GGA-PBEsol predicts that Sr2PdCuP2 (P-6m2, No. 187) has a formation energy per atom of -1.0 eV per atom.
revTPSS predicts that MoVTe4 (P-6m2, No. 187) has a maximum local spin moment of 0.990 Bohr magnetons.
vdW-DF2 gives NaFe2IO6 (R3, No. 146) a total magnetic moment per atom of 0.0 μB per atom.
r²SCAN predicts that LaAu5F8 (I-4m2) (remark: doubtful) has an electron effective mass of 1.28 m0.
r²SCAN predicts that Ta2WIr (Fm-3m) (remark: without LO-TO splitting) has a maximum zone-center phonon frequency (no LO-TO splitting) of 188 cm⁻¹.
HSE predicts that infinite-layer SrCuO2 (+4.5% shear strain between [110] and [001]) has a N(E) within ~0.2 eV of E_F of 0.140 states/eV per atom, an E_strained − E_unstrained of 4.215 meV atom⁻¹ and a shear stress τ of 2.278 GPa.
PET-OMAD-S (machine-learned potential) gives In4Ga3N2As5 (R3m) (remark: without LO-TO splitting) a maximum zone-center phonon frequency (no LO-TO splitting) of 514 cm⁻¹.
PET-OMat-S (machine-learned potential) predicts that AuAlSiSe4 (I-4, No. 82) has an atomic volume of 25 Å^3/atom.
GGA-PBEsol gives SrZnF5 (C2/c) a Debye temperature from elastic constants of 307.3 K.
SevenNet-l3i5 (machine-learned potential) gives Nb4InC2Te (P-6m2) a softest optical mode frequency at q = 0 (negative if unstable) of 47.56 cm⁻¹.
rSCAN gives Mg3BN3 (P6_3/m, No. 176) an atomic volume of 10 Å^3/atom. Experimentally, Mg3BN3 (P63/mmc) has a volume of 12.46 Å³/atom (diffraction).
PET-MAD-S 1.6+D3(BJ) (machine-learned potential) predicts that CsClF6 (R-3m, No. 166) has an isotropic shear modulus μ (Hill approximation) of 5.69 GPa, a Young's modulus (Voigt–Reuss–Hill average) of 15.29 GPa, an elastic stiffness c11 of 25.50 GPa, an elastic stiffness c12 of 9.52 GPa, an elastic stiffness c13 of 13.17 GPa and an elastic stiffness c33 of 23.53 GPa.
r2SCAN+SOC predicts that RuIrGeSi (Cmmm) (remark: doubtful: it includes the strain energy of another functional's geometry) has a formation energy per atom of -0.3 eV per atom.
GGA-PBEsol predicts that K4Pd2S5O (Cm, No. 8) (remark: doubtful) has a mean clamped-ion dielectric constant of 9.422 and a polarization-averaged long-wavelength refractive index of 3.070.
optB86b-vdW predicts that Ti2Te (P63/mmc) has a formation energy per atom of -0.3 eV per atom.
GGA-PBEsol gives ordered Rb2S0.5Se0.5 (R-3m, No. 166) an electron effective mass of 0.32 m0.
evGW@r2SCAN predicts that BSCl (P2_1/m, No. 11) has a calculated band gap E_g of 5.1 eV.
r²SCAN predicts that RbLiO (F-43m, No. 216) has a calculated band gap E_g of 2.2 eV.
r2SCAN+D3(BJ) predicts that Rb2NaTcO4 (I-4, No. 82) has an electron effective mass of 1.64 m0.
EAM (force field) gives Pt4NiAu (P4/mmm, No. 123) a bulk modulus of 217 GPa.
r2SCAN+SOC gives La8AgAuAl2 (I4/mmm) (+4.5% shear strain between [100] and [001]) a N(E) within ~0.4 eV of E_F of 0.977 states/eV per atom, an E_strained − E_unstrained of 4.988 meV atom⁻¹ and a shear stress τ of 1.164 GPa.
LDA predicts that Ga3AlPBi3 (Pmm2, No. 25) (on the lattice of Ga3AlPSb3) has a N(E) within ~0.2 eV of E_F of 0.058 states/eV per atom.
r²SCAN gives In2AlNAs2 (P3m1, No. 156) (on the lattice of In2AlNSb2) a N(E) within ~0.2 eV of E_F of 0.116 states/eV per atom.
r²SCAN predicts that Li2Hg2TeSe (C2/m) has a formation energy per atom of -0.7 eV per atom.